Computed values

SnNbO₃ in Pm3̄m, cubic was studied in DFT-PBEsol, where its near-Fermi-level density of states (DOS, window half-width ≈ 0.2 eV) equals 0.404 states/eV per atom.

full-Heusler AlTaRu₂ was studied in DFT-PBE, where its crystal density equals 11.52 g/cc, its average nearest-neighbor distance equals 2.677 Å, its length of lattice vector a equals 6.183 Å and its mean Al-site bond distance (CN = 8) equals 2.677 Å. Experiment gives it a = 6.13 Å (powder X-ray diffraction).

Ni3Au2Cd3 in Pmmm (-0.8% biaxial strain in the (001) plane) was studied in PET-OMAD-S (machine-learned potential) (remark: without LO-TO splitting), where its highest optical phonon frequency at Γ equals 209 cm⁻¹.

AuNaTe₄ in P2/c, monoclinic was studied in PET-MAD-S 1.6 (machine-learned potential) (remark: doubtful: it relaxed to a cell whose proportions differ from the given one's by over 8%), where its min. optical phonon freq. at Γ (imag. as negative) equals 33.51 cm⁻¹.

Within MACE-MPA-0 (machine-learned potential), GeSnSe₄ in Imma, orthorhombic is found to have an E_form of -0.24 eV atom⁻¹.

InGaAl₂O₆ in R3, rhombohedral (2.5 GPa) was studied in DFT-PBEsol, where its computed lowest direct band-gap energy E_dir equals 3.434 eV.

Within DFT-PBE, MnFeNi₆ in P4/mmm, tetragonal (uniaxial ε_[001] = +1.6%, ε⊥ = 0) is found to have a near-Fermi-level density of states (DOS, window half-width ≈ 0.2 eV) of 0.743 states/eV per atom, a spin polarization near EF of -41.04 %, a highest spin magnetic moment among all atomic sites of 3.403 Bohr magnetons, a strain energy of 2.309 meV atom⁻¹ and a uniaxial stress (tension positive) of 4.099 GPa.

ZrPtSi in F4̄3m, cubic (constrained to the TiPtSi lattice) was studied in DFT-PBE, where its min. optical phonon freq. at Γ (imag. as negative) equals 251.7 cm⁻¹.

Within PBE+D3(BJ), BiSb₃Te₆ in Pm, monoclinic (uniaxially strained by -2% along [010]) is found to have a volume per atom of 31.8 Å^3/atom.

Within DFT-PBEsol, Pb₃ZrTi₂O₉ in Pm, monoclinic is found to have a length of lattice vector a of 5.788 Å, a b of 3.962 Å, a lattice parameter c of 8.933 Å, a crystal density of 8.011 g/cc, an average nearest-neighbor distance of 2.020 Å and a β (conventional cell) of 105.5 degrees.

Within GW (G0W0@PBE), SrCaTi2O6 in I-42m (-4.5% biaxial strain in the (001) plane) is found to have a computed lowest direct band-gap energy E_dir of 3.995 eV.

Within DFT-PBEsol, zinc-blende ZnS in F4̄3m, cubic ((001)-plane biaxial strain: -3.6%) is found to have a crystal density of 4.340 g/cc, an average nearest-neighbor distance of 2.299 Å, a shortest Zn nearest-neighbour distance of 2.299 Å, a distance from zinc to the furthest atom in its first coordination sphere of 2.299 Å and an out-of-plane strain normal to (001) of 4.274 %. In the lab, unstrained ZnS (β, F-43m) shows a density of 4.09 g/cm³ (300 K).

GeSi₄C₅ in R3m, rhombohedral was studied in GFN1-xTB (tight binding), where its electron effective mass m* equals 0.43 mₑ.

Within DFT-PBE, Ru₆GeSi in P4/mmm, tetragonal is found to have a near-Fermi-level density of states (DOS, window half-width ≈ 0.2 eV) of 1.681 states/eV per atom, a spin polarization near EF of -6.81 % and a highest spin magnetic moment among all atomic sites of 0.279 Bohr magnetons.

In4Se3S in P3m1 was studied in PBE+D3(BJ), where its E_form equals -0.51 eV atom⁻¹.

Within DFT-PBE, Mg6ZnS7 in R-3m is found to have a length of lattice vector a of 3.683 Å, a lattice parameter c of 63.08 Å, a crystal density of 2.928 g/cc, an average nearest-neighbor distance of 2.600 Å, a shortest Mg nearest-neighbour distance of 2.607 Å and a distance from magnesium to the furthest atom in its first coordination sphere of 2.616 Å.